At the PBE level, Pb4SSeTe2 in Pmm2 (+1.6% biaxial strain in the (010) plane, other dimensions held) shows a hole effective mass mh* harmonically averaged over directions of 0.137 m₀, a ΔE vs. the undeformed cell of 4.884 meV per atom and a mean in-plane normal stress in the tension-positive convention of 1.408 GPa.
According to PBE, trigonal ordered Sc₀.₅In₀.₅N in P3̄m1 (+2.4% [0001] uniaxial strain, lateral dimensions fixed) (remark: without LO-TO splitting) has a top zone-centre optical mode of 591 cm^-1.
According to PBEsol, ilmenite-type MgSnO₃ has a hole effective mass mh* harmonically averaged over directions of 1.856 m₀.
At the LDA level, orthorhombic Zn₇S₆Se in Imm2 shows a mean atomic volume of 19.0 A^3/atom.
At the PBE level, orthorhombic MgRu₆As₂P₂ in Amm2 shows a mean atomic volume of 14.5 A^3/atom.
According to PBEsol, trigonal Ga₃N₂P in P3m1 has a mean atomic volume of 14.0 A^3/atom.
At the PBE level, orthorhombic LaNiZn₂ in Cmmm (remark: doubtful: it includes the strain energy of another functional's geometry) shows a ΔHf of -0.34 eV per atom.
According to PBE, trigonal Ge₃Sn₂C₃ in P3m1 has a density ρ of 6.004 g/cc, a mean NN distance of 2.060 Å, a lattice constant a of 3.266 Å, a cell length c of 14.71 Å and a mean radius of the first coordination shell around the tin site of 2.246 Å.
According to PBE+U, hexagonal Gd₃Rh₉Sn₃Si₂ in P6̄2m has a mean atomic volume of 17.5 A^3/atom.
At the rev-vdW-DF2 level, tetragonal CuSnO₂ in P4mm ((001) biaxial strain, ε = -1.5%) shows a calculated band gap Eg of 0.00 eV.
According to LDA, tetragonal Mn₆IrNiN₂ in P4/mmm has a lattice constant a of 3.658 Å, a cell length c of 7.307 Å, a density ρ of 10.34 g/cc and a mean NN distance of 1.973 Å.
According to PET-MAD-S 1.6+D3(BJ) (machine-learned potential), orthorhombic B₈N₆PAs in Pmm2 (pressure: 3 GPa) has a mean atomic volume of 10.1 A^3/atom.
At the r2SCAN level, VNbS4 in P21/c shows a mean atomic volume of 18.7 A^3/atom.
According to PBE, YAlO3 in R-3c has a calculated band gap Eg of 5.14 eV.
At the PET-OMat-S (machine-learned potential) level, Si2SSe3 in C2 shows a mean atomic volume of 26.7 A^3/atom.
According to r²SCAN+rVV10, orthorhombic MoO₃ in Cmcm has a calculated smallest valence-to-conduction band gap at the same k-point of 1.182 eV. Experiment gives MoO3 (orthorhombic alpha-MoO3, Pnma) a smallest direct gap of 3.2 eV (nanostructure, diffuse reflectance spectroscopy).
According to LDA, Sr2Pd2In in C2/c has an electronic DOS in a window of about ±0.2 eV centered on the Fermi energy of 0.436 states/eV per atom.
At the PBE+D3(BJ) level, trigonal InGaAlN₃ in P3m1 shows a hole effective mass mh* harmonically averaged over directions of 0.702 m₀.
According to r2SCAN, monoclinic Zn₂As₂O₇ in C2/m has a hole effective mass mh* harmonically averaged over directions of 1.584 m₀.
At the PBEsol level, rhombohedral LaLuAl₂O₆ in R32 ((0001) biaxial strain, ε = +2.4%) shows a mean in-plane normal stress in the tension-positive convention of 10.66 GPa.
According to PBE, IrCo in R-3m (remark: not the ground state) has a magnetic moment of 0.86 μ_B/atom.
At the PBEsol level, trigonal ordered In₀.₂₅Al₀.₇₅N in P3m1 ((0001) biaxial strain, ε = -0.5%) shows a lattice constant a of 3.191 Å, a cell length c of 10.49 Å, a density ρ of 4.519 g/cc, a mean NN distance of 1.912 Å, a shortest center-to-vertex distance in the In coordination polyhedron of 2.064 Å and a maximum first-shell In–neighbour separation r_max of 2.182 Å.
According to PBE, trigonal ordered In₀.₅Ga₀.₅P in P3m1 ((0001) biaxial strain, ε = +0.8%) has a lattice constant a of 4.074 Å, a cell length c of 6.654 Å, a density ρ of 4.280 g/cc, a mean NN distance of 2.445 Å, a shortest center-to-vertex distance in the P coordination polyhedron of 2.390 Å and a maximum first-shell P–neighbour separation r_max of 2.582 Å.
At the SevenNet-0 (machine-learned potential) level, Ni2Si in I4/mmm (remark: doubtful; without LO-TO splitting) shows a top zone-centre optical mode of 390 cm^-1.